trigonal Ga2InN4Sc [#156], +1% uniaxial strain along [0001], other dimensions held
functional: HSEsol
calculated bandgap energy: 2.15 eV

tetragonal InLi3 [#139]
functional: PBEsol
remark: without LO-TO splitting
highest Γ-point phonon frequency: 367 cm^-1

LaH2F [P6/mmm], +1% uniaxial strain along [11-20]
functional: PBEsol
calculated smallest valence-to-conduction band gap at the same k-point: 2.303 eV

trigonal AsPSnZn [#156]
functional: LDA
frequency of the lowest Γ-point optical mode (negative values denote imaginary frequencies): 50.80 cm^-1

orthorhombic In3Pb [#65]
functional: PBEsol
DOS within ~0.2 eV of EF: 0.424 states/eV per atom
avg. Fermi velocity vF: 11.12 10⁵ m/s
VRH shear modulus G: 6.41 GPa
aggregate Young's modulus Y (VRH): 18.35 GPa
ν_VRH: 0.432
vL (polycrystal): 2.506 km/s

orthorhombic BGa2P3 [#44], at 10 GPa
functional: PBE0@PBE
calculated smallest valence-to-conduction band gap at the same k-point: 2.471 eV

tetragonal nickel [#139]
functional: EAM (force field)
mean atomic volume: 11.2 A^3/atom
experiment: Ni (Fm-3m): volume 10.94 Å³/atom (diffraction)

wurtzite boron nitride
functional: PET-OMAD-S (machine-learned potential)
frequency of the lowest Γ-point optical mode (negative values denote imaginary frequencies): 446.4 cm^-1

HfTiO4 [P-421m]
functional: PBE
mean atomic volume: 11.7 A^3/atom

TiPtIr2Si4 [Pm], +1.5% uniaxial strain along [001]
functional: PET-MAD-S 1.6 (machine-learned potential)
mean atomic volume: 15.0 A^3/atom

fcc copper
functional: PBEsol
mean atomic volume: 11.2 A^3/atom
experiment: volume 11.81 Å³/atom (diffraction)

rock-salt lithium chloride, +2% biaxial strain in the (001) plane, other dimensions held
functional: HSE06@PBE
calculated bandgap energy: 7.54 eV
experiment: unstrained LiCl (Fm-3m): band gap 9.5 eV (approximate, exciton absorption not clearly separated, optical absorption)

trigonal MgO4Zn3 [#156], +0.5% biaxial strain in the (0001) plane
functional: rigid-ion Morse (force field)
strain-induced change in total energy: 0.298 meV atom⁻¹
average in-plane stress (tensile positive): 0.810 GPa

Na3OCl [Pm-3m], -2% biaxial strain in the (111) plane
functional: GW (G0W0@PBEsol)
calculated bandgap energy: 4.21 eV

tetragonal Al7Cd [#123]
functional: PET-OMat-S (machine-learned potential)
stiffness matrix element C44: 16.93 GPa

LiBiTi2O6 [P4/mmm]
functional: HSE06
calculated smallest valence-to-conduction band gap at the same k-point: 3.821 eV

orthorhombic AgCdInSb2 [#36], +1% biaxial strain in the (001) plane
functional: PET-MAD-S 1.6 (machine-learned potential)
remark: doubtful: it relaxed to a cell whose proportions differ from the given one's by over 8%
strain-induced change in total energy: 1.289 meV atom⁻¹
average in-plane stress (tensile positive): 0.745 GPa

Ta3NbC4 [P-6m2]
functional: LAK
remark: doubtful
DOS within ~0.2 eV of EF: 0.447 states/eV per atom

tetragonal GeInMoS8Y [#119]
functional: LDA
remark: doubtful: it includes the strain energy of another functional's geometry
formation energy from the elements: -0.67 eV per atom

ZnFeF5 [P-1]
functional: PBE+U
lattice parameter a: 5.290 Å
unit-cell parameter b: 5.496 Å
length of lattice vector c: 7.391 Å

ZrTi3O8 [P-4m2], -1.2% biaxial strain in the (110) plane
functional: GFN1-xTB (tight binding)
electron effective mass: 1.15 m₀

orthorhombic GeSi5Sn2 [#35]
functional: PBEsol
calculated bandgap energy: 0.15 eV

hexagonal Co9In13Sr4 [#187]
functional: PBE
lattice parameter a: 12.04 Å
length of lattice vector c: 4.416 Å

HgZnCrO4 [P4322]
functional: r2SCAN
net magnetization: 0.29 μ_B/atom

trigonal Cd2HgS2Se [#156]
functional: PBEsol
frequency of the lowest Γ-point optical mode (negative values denote imaginary frequencies): 21.96 cm^-1

monoclinic As2Ga4P3Sb [#8], +2% biaxial strain in the (001) plane, other dimensions held
functional: PBEsol
strain-induced change in total energy: 6.618 meV atom⁻¹
average in-plane stress (tensile positive): 2.387 GPa

orthorhombic CaCdO8S2 [#38], +1.2% uniaxial strain along [100]
functional: LDA
electron effective mass: 0.53 m₀

HgTiCO [P3m1], on the lattice of HgZrCO
functional: PBEsol
frequency of the lowest Γ-point optical mode (negative values denote imaginary frequencies): -62.23 cm^-1

GaAlN2 [R-3m], at 12 GPa
functional: GW (G0W0@PBE)
calculated bandgap energy: 4.11 eV

Sn6S5Se [Amm2], at 0.5 GPa
functional: PBEsol
largest Se–ligand distance in the first coordination shell: 2.940 Å
relative volume change: -1.181 %

tetragonal CdPbTi2 [#123]
functional: PBE
mass density: 8.733 g/cc
average nearest-neighbor distance: 3.030 Å

tetragonal O6SW [#99]
functional: r2SCAN
remark: doubtful
hole effective mass (harmonic mean over directions): 1.430 m₀